We ran HSE03 on trigonal MnGa2GeTe5 (P3m1, no. 156) and found that its magnetic moment is 0.45 μB/atom.

When tetragonal NaCr3N (P-4m2, no. 115) is calculated with PBEsol, the magnetic moment is 0.00 μB/atom.

When cubic manganese ditelluride (MnTe2) (Fd-3m, no. 227) is calculated with HSE06, the magnetic moment is 1.02 μB/atom.

When monoclinic Co2Ir (C2/m, no. 12) is calculated with LDA, the magnetic moment is 0.98 μB/atom.

When tetragonal Fe2CdK3F9 (P4/mmm, no. 123) is calculated with r2SCAN, the magnetic moment is 0.00 μB/atom.

We ran PBE on hexagonal MnCa6N5 (P6_3/mcm, no. 193) (collinear AFM, moments changing sign from one (0001) plane to the next) and found that its magnetic moment is 0.00 μB/atom.

When cubic double perovskite strontium chromium rhenium oxide ((111)-plane biaxial strain: -1.2%) is calculated with PBEsol (remark: doubtful), the magnetic moment is 0.10 μB/atom. Measurements on Sr2CrReO6 (Fm-3m) find a saturation moment per atom of 0.129 μB (film, magnetometry).

When orthorhombic TaHf2VO8 (Cmm2, no. 35) is calculated with r2SCAN, the magnetic moment is 0.17 μB/atom.

We ran PBE+U on olivine magnesium manganese silicate and found that its magnetic moment is 0.00 μB/atom.

We ran PBE on monoclinic MoSnMn2O7 (Cm, no. 8) and found that its magnetic moment is 0.91 μB/atom.

When Mn3AuZn2 (Cmmm) (-0.8% uniaxial strain along [001]) is calculated with PBEsol, the magnetic moment is 1.63 μB/atom.

We ran revPBE on W8CoCuSi2 (P422) and found that its magnetic moment is 0.04 μB/atom.

We ran r2SCAN on CoTiO3 (R-3) and found that its magnetic moment is 0.60 μB/atom.

When tetragonal V2SrNaO6 (P4/mmm, no. 123) is calculated with r2SCAN, the magnetic moment is 0.09 μB/atom.

We ran r2SCAN on monoclinic chromium thiophosphate (CrPS4) (C2/m, no. 12) and found that its magnetic moment is 0.50 μB/atom.

We ran LDA on CeAl4 (I4/mmm) and found that its magnetic moment is 0.11 μB/atom.

When hexagonal MnBaS3 (P6_3/mmc, no. 194) is calculated with PBE, the magnetic moment is 0.59 μB/atom.

When FeSe (Cmme) (+3% uniaxial strain along [010], other dimensions held) is calculated with r2SCAN+rVV10, the magnetic moment is 0.00 μB/atom.

We ran r2SCAN on rhombohedral NbMnO3 (R3c, no. 161) and found that its magnetic moment is 0.80 μB/atom.

When monoclinic CoPbF5 (P2_1/c, no. 14) is calculated with PBE+U, the magnetic moment is 0.00 μB/atom.

When rhombohedral Ni4Pd3 (R-3m, no. 166) (collinear AFM, moments changing sign from one (11-20) plane to the next) is calculated with PBEsol, the magnetic moment is 0.00 μB/atom.

When Fe4C (Pm-3m) is calculated with PBEsol, the magnetic moment is 1.47 μB/atom.

When monoclinic Co2FeMn (P2/m, no. 10) is calculated with PBE, the magnetic moment is 2.20 μB/atom.

We ran PBE on orthorhombic Co4Ca4GeSi2 (Cmcm, no. 63) and found that its magnetic moment is 0.00 μB/atom.

We ran LDA on trigonal VBiCs4Cl12 (P-3m1, no. 164) and found that its magnetic moment is 0.02 μB/atom.

When O3-VNaO2 is calculated with PBEsol (remark: not the ground state), the magnetic moment is 0.50 μB/atom.

We ran LDA on monoclinic PtVS4 (P2/m, no. 10) and found that its magnetic moment is 0.18 μB/atom.

When orthorhombic Ni5Pt4Fe3 (Pmmm, no. 47) (+1.2% [001] uniaxial strain) is calculated with PBEsol, the magnetic moment is 1.13 μB/atom.

We ran RPBE on tetragonal BiFePb2O6 (P4/mmm, no. 123) (in the unit cell of Pb2FeNbO6) and found that its magnetic moment is 0.38 μB/atom.

We ran rev-vdW-DF2 on Ir3Co7 (P3m1) (at 5 GPa) and found that its magnetic moment is 1.13 μB/atom.

When VO2 (Pmc21) (+4.5% biaxial strain in the (001) plane, other dimensions held) is calculated with revTPSS (remark: not the ground state), the magnetic moment is 0.00 μB/atom.

When a sheet of IrRuCl6 (+2% uniaxial strain along a shortest lattice vector, other dimensions held) is calculated with HSE06, the magnetic moment is 0.12 μB/atom.